DFT results

Task: estimate the r2SCANh result for beta-K2SO4-type Tl2SeO4.
Answer: cell volume per atom 19.0 Å³ per atom
When it is measured, the volume is 18.91 Å³/atom (diffraction).